DFT results

Q: What does EAM (force field) give for Co2PtPd2Ni3 (Pmm2)?
A: The volume is 12 Å³/atom.

Task: estimate the PBE result for 2H-InAs (-1% (0001) biaxial strain).
Answer: volume 29 Å³/atom
Measurements on unstrained InAs (F-43m) find a volume of 27.79 Å³/atom (diffraction).